First-principles data

We ran SOGGA on SnInZnMg (P3m1) and found that its formation energy per atom is 0.04 eV per atom.
We ran PET-OMat-S (machine-learned potential) on ZrHf₂CN₂ (I4mm) and found that its bulk modulus K is 241 GPa.
When Cu₃Si (Pm3̄m) is calculated with OFR2, the electronic density of states near the Fermi level (within about 0.2 eV) is 0.286 states/eV per atom and the average Fermi velocity is 9.698 10⁵ m/s.
We ran SevenNet-0 (machine-learned potential) on LiMgN3O6 (R3m) and found that its formation energy per atom is -0.89 eV per atom.
We ran PET-OMat-S (machine-learned potential) on Ta3Ge5As (C2) and found that its bulk modulus K is 149 GPa.
We ran AM05+SOC on MnPdLaGe₂ (I4̄m2) (+1% isotropic strain within the (110) plane) and found that its magnetization M is 0.78 μB/atom.
When Mg3Sc6Hf2Ti (Cmmm) is calculated with PET-MAD-S 1.6 (machine-learned potential), the G_H is 26.75 GPa, the modulus of elasticity (Hill average) is 69.00 GPa, the largest normal-mode wavenumber at the simulation cell's Brillouin-zone center is 224.1 cm^-1, the mixing energy relative to MgSc₂Hf and MgSc₂Ti in the P4/mmm structure is 5.604 meV/atom, the VRH Poisson's ratio is 0.290 and the isotropic aggregate V_P is 4.500 km/s.
When Au₄Rb₃Cs₃I₂ (C2/m) is calculated with DFT (PBEsol), the mean electronic dielectric constant ε_∞ is 3.530 and the directionally averaged long-wavelength refractive index is 1.879.
When GaInMn₂ (P4/mmm) is calculated with rev-vdW-DF2, the magnetization M is 1.24 μB/atom.
We ran DFT (PBEsol) on Zn₄SeTe₃ (Pmm2) and found that its electron effective mass is 0.09 m0.
When HfZrSn2S8 (I-4m2) is calculated with HSE06 hybrid DFT (remark: doubtful), the electron effective mass is 0.19 m0.
When TiHfO₄ (I4₁md) (under uniaxial strain of +3.6% in the [001] direction) is calculated with PET-OMat-S+D3(BJ) (machine-learned potential), the strain energy per atom is 16.53 meV/atom and the σ (uniaxial, tension positive) is 12.46 GPa.
When GaCoRe₂ (F4̄3m) is calculated with MS2 (remark: doubtful: it includes the strain energy of another functional's geometry), the formation energy per atom is 0.01 eV per atom.
When PtZrGe₂ (P4/nmm) is calculated with DFT (PBEsol), the formation energy per atom is -0.71 eV per atom.
We ran OFR2 on NbKO₃ (P4mm) and found that its V/N is 12.8 Å³ per atom. Experiment gives it a volume of 12.98 Å³/atom (diffraction).
We ran GFN1-xTB (tight binding) on Ti₄C₃O (Cmmm) and found that its V/N is 9.8 Å³ per atom.
We ran DFT (PBEsol) on Hf₂CSe (R3̄m) and found that its calculated electronic band gap is 0.00 eV.
When L12 FePt3 (Pm-3m) is calculated with MEAM (force field) (remark: not the ground state), the V/N is 14.2 Å³ per atom. Experiment gives it a volume of 14.42 Å³/atom (diffraction).
We ran HSE06 hybrid DFT on NaRbI₂O₆ (Pm) and found that its lowest zone-center optical phonon frequency (negative if imaginary) is -40.00 cm^-1.
We ran DFT (PBEsol) on D019 Co₃W (+3% isotropic strain within the (101̄0) plane) and found that its V/N is 11.6 Å³ per atom. In the lab, unstrained Co3W (P63/mmc) shows a volume of 11.69 Å³/atom (diffraction).
When Ag2ZnPbSe4 (I-42m) (at 3 GPa) is calculated with optPBE-vdW, the V/N is 26.8 Å³ per atom.
We ran HISS+SOC on AlGaPN (P3m1) (remark: doubtful: the gap is so narrow that the bands may be crossed or inverted) and found that its calculated direct gap E_g,dir is 0.015 eV.
We ran HSE06 hybrid DFT on B₃As₂Sb (P4̄m2) and found that its calculated direct gap E_g,dir is 1.275 eV.
When LiC₂HO₂ (P1̄) is calculated with r2SCAN meta-GGA, the longest Li bond length in the first coordination shell is 1.983 Å.